First-principles data

Formula & Symmetry & Case & Theory & Remark & Result & measured \\
\hline
Hg$_{2}$STe & No. 115 & +0.5% (001) biaxial strain & r²SCAN & - & lattice parameter along the a axis 4.456 angstrom; cell parameter along the c axis 6.178 angstrom; density 7.593 g/cm^3; average nearest-neighbor distance 2.666 angstrom; shortest S–X distance (X in the first shell) 2.617 angstrom; longest S–neighbour distance in the first coordination sphere 2.617 angstrom & - \\
cadmium zinc oxide (CdZnO$_{2}$) & No. 65 & - & DFT-LDA & - & enthalpy of formation -1.3 eV atom⁻¹ & - \\
SnSiSSe3 & P3m1 & - & PET-MAD-S 1.6+D3(BJ) (machine-learned potential) & - & lowest zone-center optical phonon frequency (negative if imaginary) 26.89 1/cm & - \\
rutile-type RuO$_{2}$ & - & - & WC+SOC & - & DOS within ~0.2 eV of E$_{F}$ 0.564 states/eV per atom & - \\
titanium tantalum chromium carbide (TiTaCr$_{2}$C$_{2}$) & No. 99 & - & GGA-PBE & doubtful: it includes the strain energy of another functional's geometry & enthalpy of formation -0.5 eV atom⁻¹ & - \\
scandium aluminum phosphide (Sc$_{2}$AlP$_{3}$) & No. 187 & at 10 gigapascals & GGA-PBEsol & - & DOS within ~0.2 eV of E$_{F}$ 0.199 states/eV per atom & - \\
KSn2AsBr2 & P-6m2, #187 & +1.2% [0001]/[11-20] shear strain & GGA-PBEsol & without LO-TO splitting & highest Γ-point phonon frequency 162 1/cm & - \\
potassium fluoride (KF) & No. 225 & at 7.5 gigapascals & GW (G0W0@PBE) & - & theoretical E$_{g}$^dir 10.69 eV & KF (rocksalt, Fm-3m) at ambient pressure: band gap = 10.7 eV \\
hafnium niobium titanium oxide (HfNbTi$_{2}$O$_{8}$) & No. 8 & +1.5% (001) biaxial strain & GGA-PBEsol & - & longest O–neighbour distance in the first coordination sphere 2.265 angstrom; ε$_{⊥}$ (normal to the (001) plane) -1.008 % & - \\
cadmium mercury telluride (Cd$_{3}$HgTe$_{4}$) & No. 156 & +1% (0001) biaxial strain & Stillinger-Weber (force field) & - & volume 34 Å³/atom & - \\
Ru$_{2}$Co intermetallic & No. 69 & - & GGA-PBEsol & - & density 11.21 g/cm^3; average nearest-neighbor distance 2.515 angstrom; lattice parameter along the a axis 2.693 angstrom; b-axis lattice constant 4.420 angstrom; cell parameter along the c axis 13.00 angstrom; mean Ru-site bond distance (CN = 8) 2.578 angstrom & - \\
VMoGeSi3 & Amm2 & - & PET-MAD-S 1.6 (machine-learned potential) & - & bulk modulus B 177 GPa & - \\
cadmium manganese telluride (CdMnTe$_{2}$) & No. 122 & - & GGA-PBE & not the ground state & magnetic moment per atom 1.2 Bohr magnetons per atom & - \\
CoAl intermetallic & No. 198 & - & GGA-PBEsol & - & volume 12 Å³/atom & - \\
CsAgF$_{3}$ perovskite & No. 140 & under uniaxial strain of +1.5% in the [110] direction & GGA-PBE & - & theoretical band gap 0.0 eV & - \\
RuCu$_{2}$Al intermetallic & No. 225 & constrained to the ZrCu$_{2}$Al lattice & GGA-PBEsol & - & average nearest-neighbor distance 2.674 angstrom; mean Ru-site bond distance (CN = 8) 2.674 angstrom & - \\
portlandite CaH$_{2}$O$_{2}$ & - & +1.5% (0001) biaxial strain & HSE & - & theoretical E$_{g}$^dir 5.810 eV & - \\
CoPtGeSi & No. 25 & - & GGA-PBE & doubtful & magnetic moment per atom 0.1 Bohr magnetons per atom & - \\
HfMo2TiO8 & P2/m & +1% uniaxial strain along [001] & r²SCAN & - & DOS within ~0.4 eV of E$_{F}$ 0.305 states/eV per atom; spin polarization near the Fermi level 99.37 %; largest local magnetic moment (spin contribution) 1.051 μ_B; strain-induced change in total energy 0.504 meV per atom; uniaxial stress (tension positive) 1.421 GPa & - \\
cubic SrF$_{2}$ & - & - & GGA-PBEsol & - & volume 16 Å³/atom & volume = 16.26 Å³/atom (diffraction) \\
GaBC & No. 187 & - & MACE-MPA-0 (machine-learned potential) & doubtful: it relaxed to a cell whose proportions differ from the given one's by over 8%; without LO-TO splitting & highest Γ-point phonon frequency 655 1/cm & - \\
Ge$_{5}$Si$_{3}$ & No. 156 & (0001) plane strained biaxially by +3%, remaining dimensions unchanged & GFN1-xTB (tight binding) & - & strain-induced change in total energy 21.16 meV per atom; average in-plane stress (σ$_{xx}$ + σ$_{yy}$)/2 (tensile > 0) 4.374 GPa & - \\
scandium lead niobium oxide (ScPb$_{2}$NbO$_{6}$) & No. 25 & -3% (010) biaxial strain & r²SCAN & doubtful & electron effective mass 1.12 m_e & - \\
CuO & - & sheet, on the lattice of SnO & WC & - & theoretical band gap 0.0 eV & - \\
cadmium aluminum vanadium oxide (Cd$_{4}$AlVO$_{8}$) & No. 10 & - & DFT-LDA & doubtful & harmonic mean of the directional hole effective masses 0.697 m_e & - \\
1T-HfS$_{2}$ & No. 164 & -1.5% (0001) biaxial strain & MACE-MPA-0+D3(BJ) (machine-learned potential) & - & strain-induced change in total energy 5.730 meV per atom; average in-plane stress (σ$_{xx}$ + σ$_{yy}$)/2 (tensile > 0) -2.911 GPa & - \\
CoAg & P4/nmm & - & GGA-PBE & - & bulk modulus B 118 GPa & - \\
Zn$_{2}$STe & No. 115 & -1.5% (110) biaxial strain & GGA-PBE & - & lattice parameter along the a axis 4.125 angstrom; cell parameter along the c axis 5.710 angstrom; density 4.967 g/cm^3; average nearest-neighbor distance 2.462 angstrom; shortest Zn–X distance (X in the first shell) 2.411 angstrom; longest Zn–neighbour distance in the first coordination sphere 2.614 angstrom & - \\
scandium indium gallium oxide (ScIn$_{2}$GaO$_{6}$) & No. 146 & - & MACE-MPA-0 (machine-learned potential) & - & volume 12 Å³/atom & - \\
Sb$_{2}$S$_{3}$ & - & nanosheet, +2% in-plane uniaxial strain perpendicular to the shortest lattice vector & HSE & - & theoretical E$_{g}$^dir 2.048 eV & - \\
Fe$_{2}$CO & No. 166 & ferromagnetic & DFT-LDA & - & DOS within ~0.4 eV of E$_{F}$ 0.948 states/eV per atom; spin polarization near the Fermi level -63.87 %; largest local magnetic moment (spin contribution) 1.741 μ_B & - \\
magnesium cadmium telluride (MgCdTe$_{2}$) & No. 160 & constrained to the MgZnTe$_{2}$ lattice & BLYP & without LO-TO splitting & highest Γ-point phonon frequency 261 1/cm & - \\